First-principles data

* Ni3CuN (Pm-3m, No. 221): r²SCAN ωp 3.97 eV, root-mean-square Fermi velocity 3.11 ×10⁵ m/s, ρλ 10.3 ×10⁻¹⁶ Ω m², degree of spin polarization of the current 2 %
* RbCoAsCl6 (C2): r2SCAN+U+rVV10 net spin moment 0.33 μB per atom
* Cs3RbMg2Br8 (P-3m1, No. 164): r2SCAN+rVV10 V/N 40.2 A^3/atom
* Sc5Rh4Ag (P4/mmm, No. 123): r²SCAN ΔHf -0.91 eV/atom
* MnNi6Pt5 (Cmmm, No. 65): r²SCAN distance between the nearest nickel and platinum atoms 2.59 angstrom, distance between the nearest manganese and nickel atoms 2.61 angstrom
* Zr2ZnGa (P2_1/m, No. 11): r²SCAN wavelength of the reflectance dip 420 nm, reflectance R(λ_dip) 37 %
* RbBa2Nb3O10 (P4/mmm, No. 123): r²SCAN ΔHf -3.04 eV/atom
* Cs2YbBrCl3 (I4mm, No. 107): r2SCAN+rVV10 electron effective mass 0.41 m0
* GeSiF6 (Fmmm, No. 69): r2SCAN+rVV10 V/N 15.5 A^3/atom
* NiSnO3 (R3c): r2SCAN+U electron effective mass in the ab plane 0.30 m0, me* along c 0.29 m0
* PdCu2Ag (Fm-3m): r²SCAN Fermi-level density of states 0.28 per eV per atom
* SrGaTaO5 (C2/c, No. 15): r²SCAN stiffness coefficient c11 167 GPa, stiffness coefficient c12 74.6 GPa, stiffness coefficient c13 73.5 GPa, stiffness coefficient c22 259 GPa, stiffness coefficient c23 89.9 GPa, stiffness coefficient c33 243 GPa
* BiCrO3 (R3c, No. 161): r2SCAN+U bulk elastic modulus 138 GPa
* Y2ScZnC (P4/mmm, No. 123): r²SCAN ε2^inter(0.5 eV) 23, ε2^inter(0.75 eV) 19, ε2^inter(1 eV) 18, ε2^inter(1.25 eV) 16, ε2^inter(1.5 eV) 17, ε2^inter(2 eV) 10
* BaPdCr2O8 (P-3, No. 147): r²SCAN 5p-projected electron count per Ba site in the occupied bands 5.9, centroid of the occupied Ba 5p PDOS (E_VBM = 0) -11.63 eV, 4d-projected electron count per Pd site in the occupied bands 8.2, centroid of the occupied Pd 4d PDOS (E_VBM = 0) -2.64 eV, 3d-projected electron count per Cr site in the occupied bands 3.9, centroid of the occupied Cr 3d PDOS (E_VBM = 0) -4.90 eV
* CaGe (Cmcm, No. 63): r²SCAN reflectance at 450 nm 48 %, reflectance at 550 nm 43 %, reflectance at 633 nm 40 %, reflectance at 650 nm 39 %
* Li2Mg2IrAuIn2 (P-4m2, No. 115): r²SCAN real part ε1 of the complex permittivity for 633 nm light -8.9, imaginary dielectric function ε2(633 nm) 5.2
* NbPd2 (Immm, No. 71): r²SCAN ρλ along the worst axis 15.6 ×10⁻¹⁶ Ω m²
* LiAc3B2O8 (P-3m1, No. 164): r²SCAN computed energy gap 4.97 eV
* Ti2MoAu2 (Cmmm, No. 65): r²SCAN 3d-projected electron count per Ti site in the occupied bands 2.8, titanium 3d band centre (filled states only, Fermi level at zero) -1.88 eV, 4d-projected electron count per Mo site in the occupied bands 5.5, molybdenum 4d band centre (filled states only, Fermi level at zero) -1.80 eV, 5d-projected electron count per Au site in the occupied bands 9.6, gold 5d band centre (filled states only, Fermi level at zero) -4.96 eV
* MoB (I41/amd): r²SCAN shear modulus of elasticity 217 GPa, Young's modulus 533 GPa, ν 0.23, density ρ 8.61 g/cm³, bulk modulus (K) 326 GPa, A^U 0.06; vs expt.: Young's modulus = 345 GPa (α, 298 K), density = 8.77 g/cm³ (α, tetragonal, theoretical density), bulk modulus = 311 GPa (powder, angle-dispersive X-ray diffraction in a diamond anvil cell)
* Na3CuSnSe4 (P2_1/c, No. 14): r2SCAN+rVV10 centroid of the occupied Se 4p PDOS (E_VBM = 0) -2.57 eV
* HoMnO3 (P6_3cm, No. 185): r2SCAN+U stiffness coefficient c11 236 GPa, stiffness coefficient c12 118 GPa, stiffness coefficient c13 132 GPa, stiffness coefficient c33 339 GPa, stiffness coefficient c44 103 GPa
* Ca4Ag2In (P6_3/mmc, No. 194): r²SCAN calcium 3d density of states at the Fermi energy per eV per calcium atom 0.62, silver 4d density of states at the Fermi energy per eV per silver atom 0.026, indium 5s density of states at the Fermi energy per eV per indium atom 0.034, indium 5p density of states at the Fermi energy per eV per indium atom 0.55